Calculated properties

* cubic Li2S, substitutional Cl on the S site, 12.5% Cl substitution: r²SCAN (remark: doubtful) net spin moment of the cell 0.000 μB, largest spin moment on one atom 0.000 μB
* tetragonal MoNb3CN2 in I4mm, no. 107, (100) slab, 8.7 Å thick: PET-OMat-S (machine-learned potential) surface energy 1.26 J/m²
* monoclinic Ga6PN5 in Cm, no. 8: SevenNet-l3i5 (machine-learned potential) elastic Debye temperature 490.9 K
* Nb2W2S3Se5 in P3m1, neutral Nb vacancy (next to 6 Se), 36-atom cell: GFN1-xTB (tight binding) density of states within about 0.4 eV of the Fermi level 0.565 states/eV per atom
* Ru, slab cut parallel to the (10-10) plane, ~12 Å thick, outermost Ru replaced by Cu: LDA density of states within about 0.2 eV of the Fermi level 1.025 states/eV per atom
* monoclinic ordered Ga0.75Al0.25As in Cm, no. 8, (010) slab, 4.0 Å thick: PBE0@PBE theoretical band gap 3.23 eV; vs experiment: Ga0.75Al0.25As (alloy, F-43m): band gap 1.81 eV (film, 300 K, direct, reflectivity)
* monoclinic Sb2OS2 in C2/m, no. 12, isolated sheet, 1-layer-thick film: PET-OMAD-S+D3(BJ) (machine-learned potential) cleavage energy 0.71 J/m²
* orthorhombic ordered Ge0.25Si0.75 in Fmm2, no. 42, (100) slab, film thickness: 7.8 Å, termination: H: GGA-PBE electron affinity 3.52 eV
* monoclinic SnGe4SiN8 in C2/m, no. 12, substitutional Ga on the Ge site (4-fold site), 1/8 substitution: HSE06 (remark: doubtful) net spin moment of the cell 0.499 μB, largest spin moment on one atom 0.101 μB
* rhombohedral Ca3Si5Ge in R3, no. 146: GGA-PBEsol theoretical band gap 0.00 eV
* wurtzite CdS in P63mc: HSE06 theoretical band gap 2.15 eV; vs experiment: band gap 2.5 eV
* orthorhombic NiCoFe2 in Pmmm, no. 47, (110) slab, 6.2 Å thick: GGA-PBE theoretical band gap 0.00 eV
* rhombohedral Mg2GeSiO6 in R3, no. 146, substitutional Au on the Mg site (site 2 of 2), 1/8 substitution: GGA-PBE (remark: doubtful: it includes the strain energy of another functional's geometry) substitution energy 8.13 eV
* monoclinic Y2LuLaO6 in Cm, no. 8: r²SCAN theoretical band gap 4.47 eV
* HfTi2NbN4 in P-1: r²SCAN lattice constant a 3.067 Å, lattice constant b 5.324 Å, lattice constant c 5.392 Å
* rhombohedral Ga2Cr3Nb3 in R32, no. 155: GGA-PBE (remark: doubtful) density of states within about 0.4 eV of the Fermi level 1.043 states/eV per atom